When D1a MoNi4 is calculated with r2SCAN+rVV10, the formation energy is -0.04 eV atom⁻¹.
When ZrTa2Ti3 (P4/mmm) is calculated with SevenNet-0 (machine-learned potential) (remark: doubtful: it relaxed to a cell whose proportions differ from the given one's by over 8%), the Voigt–Reuss–Hill shear modulus is 6.22 GPa, the isotropic Young's modulus in the Voigt–Reuss–Hill (VRH) scheme is 18.37 GPa, the elastic tensor component C11 is 136.9 GPa, the elastic tensor component C12 is 116.8 GPa, the elastic tensor component C13 is 117.0 GPa and the elastic tensor component C33 is 139.7 GPa.
When AlCa2Zn3 (Cm) is calculated with PET-OMAD-S (machine-learned potential), the formation energy is -0.30 eV atom⁻¹.
When AlN5Sc2Y2 (R3m) (-1% axial strain in the [1-100] direction) is calculated with GGA-PBEsol (remark: doubtful: the gap is so narrow that the bands may be crossed or inverted), the theoretical band-gap energy is 0.05 eV.
When ScPt8 (I4/mmm) is calculated with GGA-PBEsol, the volume per atom is 15.2 Å³/atom.
We ran r²SCAN on Au2Ag2SnSb (R3m) and found that its volume per atom is 22.7 Å³/atom.
We ran PET-OMat-S (machine-learned potential) on IrTa2W2 (I4/mmm) and found that its formation energy is -0.24 eV atom⁻¹.
When NbPt3 (P6_3/mmc) is calculated with r²SCAN, the volume per atom is 15.7 Å³/atom. In experiments on NbPt3 (P21/m), the volume is 15.35 Å³/atom (diffraction).
We ran r²SCAN on zinc hexafluorotitanate (C2/m) and found that its lowest Γ-point phonon frequency excluding acoustic modes (imaginary reported as negative) is -36.10 cm^-1, its average electronic part of the relative permittivity is 2.463 and its polarization-averaged long-wavelength refractive index is 1.569.
We ran HSE06 on germanium ditelluride (P-3m1) (lattice parameters set to PtTe2 values) and found that its DOS within ~0.2 eV of EF is 0.425 states/eV per atom and its Fermi velocity averaged over the Fermi surface is 12.44 10⁵ m/s.
When ZrSeTe (P63mc) is calculated with r2SCAN+D3(BJ), the lattice parameter a is 3.892 Å, the c-axis lattice parameter is 13.20 Å, the density ρ is 5.712 g/cm3 and the mean nearest-neighbor separation is 2.760 Å.
We ran r2SCAN+SOC on Rh4SbAs3Se4 (R3) and found that its volume per atom is 18.4 Å³/atom.
We ran vdW-DF2 on BHf3Ni2Rh3 (P-62m) and found that its formation energy is -0.72 eV atom⁻¹.
When In3PdPt2Zn3Zr3 (Imm2) (pressurized to 5 GPa) is calculated with GGA-PBEsol, the DOS within ~0.4 eV of EF is 0.363 states/eV per atom.
When C4S6 (P21/c) is calculated with rVV10, the lowest Γ-point phonon frequency excluding acoustic modes (imaginary reported as negative) is 53.36 cm^-1.
We ran r²SCAN on K3In2Br5 (I4/mmm) (+3.38% shear strain between [110] and [001]) (remark: without LO-TO splitting) and found that its ω_max(Γ) is 137 cm^-1.